Simulation summary

| crystal | symmetry | system | functional | remark | result | observed |
|---|---|---|---|---|---|---|
| rhombohedral Sc2OCl2 | R-3m | - | r2SCAN+rVV10, from the optical spectrum | - | free-carrier plasma energy 0.85 eV | - |
| trigonal Ba6Ge | P-31m | - | r2SCAN, for the best-conducting or the mean polarisation | above a zero of ε1 at 0.82 eV that is too damped to count | ħω_p of the lowest plasmon (most conductive polarisation or polarisation average) 7.15 eV | - |
| cubic SnI4 | P-43m | - | r2SCAN+rVV10 | - | ΔEf -0.37 eV atom⁻¹ | SnI4 (Pa-3): formation enthalpy = -215.3 kJ/mol (298.15 K) |
| SbSI | C2/m | - | r2SCAN+D4 | - | atomic volume 33.0 A^3/atom | SbSI (Pnma): volume = 29.73 Å³/atom (diffraction) |
| monoclinic WSe4 | Cm | - | r2SCAN+D4 | - | net magnetic moment μ 0.00 μ_B/atom | - |
| tetragonal TlCuS | P4/nmm | - | r2SCAN+rVV10, averaged at 300 K | - | avg. mh* 0.59 m_0 | - |
| trigonal Sc2PtGa3 | P3m1 | - | PBEsol, quasi-harmonic to first order | - | average αL (PBEsol, 300–1000 K) 11.8 ×10⁻⁶ K⁻¹; αL (directional mean, 300 K, PBEsol) 11.2 ×10⁻⁶ K⁻¹; GGA-PBEsol mean Grüneisen coefficient at room temperature 1.29 | - |
| monoclinic CuSnNbS5 | P21/m | - | r2SCAN+rVV10, averaged at 300 K | - | avg. mh* 1.41 m_0 | - |
| rhombohedral Sr2Rh3As | R-3m | - | PBE | - | net magnetic moment μ 0.00 μ_B/atom | - |
| rhombohedral CsNaSn2O3 | R32 | - | r2SCAN+rVV10 | - | net magnetic moment μ 0.00 μ_B/atom | - |
| rhombohedral Pb2O3 | R3c | - | r2SCAN | - | atomic volume 15.3 A^3/atom | Pb2O3 (P21/c): volume = 15.28 Å³/atom (diffraction) |
| rhombohedral CsPbF3 | - | - | HSE06 | - | calculated energy gap 4.48 eV | - |
| hexagonal HgZn3 | P63/mmc | - | r2SCAN | - | ΔEf 0.09 eV atom⁻¹ | - |
| rhombohedral PbTeI6 | R-3 | - | HSE06 with spin-orbit coupling | - | valley splitting Δv of the valence band edge at the HSE06 level 0.000 meV | - |
| LiNb3O8 | P31m | - | HSE06 | - | calculated lowest direct bandgap 4.70 eV; ρ_calc 5.16 g/cm^3 | LiNb3O8 (P21/c): band gap = 3.76 eV (powder, diffuse reflectance) |
| tetragonal CsTiF5 | P4/mmm | - | PBEsol | - | ion-clamped dielectric constant 2.31; frequency of the lowest-lying optic mode at the zone centre 26 cm-1; maximum phonon frequency ω_max at Γ (with NAC) 716 cm-1; birefringence in the static limit 3.42; lowest IR-active phonon frequency 62 cm-1 | - |
| cubic ZrRe2 | Fd-3m | - | r2SCAN | - | net magnetic moment μ 0.00 μ_B/atom | - |
| orthorhombic Pr3Ga5O12 | Pmc21 | - | HSE06 | 4f levels left out | calculated lowest direct bandgap 3.92 eV; calculated band gap including spin-orbit coupling 3.85 eV | - |
| tetragonal TlAcTe2 | I41/amd | - | HSE06 | - | calculated energy gap 1.62 eV | - |
| tetragonal MgAg4 | I4/m | compare: elements | LDA | - | LDA equilibrium volume 16.23 A^3/atom; LDA formation energy -0.155 eV atom⁻¹ | - |
| orthorhombic Ni3MnO4 | Pmmm | - | r2SCAN+U | - | atomic volume 9.6 A^3/atom | - |
| tetragonal Y2CdH2 | I4/mmm | - | LDA | - | ρ_calc 5.99 g/cm^3; N(EF) 0.37 per eV per atom | - |
| cubic LiSbSe2 | Fd-3m | - | r2SCAN | - | ΔEf -0.70 eV atom⁻¹ | - |
| monoclinic YPd2Be5 | C2/m | - | r2SCAN | - | calculated energy gap 0.00 eV | - |
| orthorhombic LuFeB2 | Pnma | - | a learned potential, at 300 K with vibrations, on a structure that the potential relaxed and DFT didn't | - | V(300 K) from an ML potential including phonons 11.09 A^3/atom | - |
| AuCu3-type YbIn3 | - | - | r2SCAN | - | lowest principal value of ρe-ph at room temperature from the r2SCAN functional 9.91 uOhm cm; ratio of the largest to the smallest principal resistivity calculated with r2SCAN 1; phonon-limited resistivity at 77 K from the Ziman formula (r2SCAN) 2.10 uOhm cm; phonon-limited (1/ρ)(dρ/dT) at room temperature from r2SCAN 0.34 % per K; Drude relaxation time at room temperature (r2SCAN) 17.5 fs; Drude plasma frequency calculated with r2SCAN 5.31 eV | - |
| hexagonal Tc2OsC | P63/mmc | - | r2SCAN | - | ΔEf 0.02 eV atom⁻¹ | - |
| hexagonal MgCuGa | P63/mmc | - | PBEsol | - | net magnetic moment μ 0.00 μ_B/atom | - |
| rhombohedral MgAl2Te2S2 | R-3m | - | r2SCAN | - | electron band mass 0.38 m_0 | - |
| tetragonal KTaF6 | P42/mcm | - | r2SCAN | - | atomic volume 16.8 A^3/atom | - |
| tetragonal CaPtSi3 | I4mm | element: Pt | r2SCAN | - | average Pt 4f7/2 screening shift 0.82 eV | - |
| tetragonal AgBTe2 | I-42d | - | r2SCAN+rVV10 | - | frequency of the lowest-lying optic mode at the zone centre 28 cm-1; maximum phonon frequency ω_max at Γ (with NAC) 530 cm-1 | - |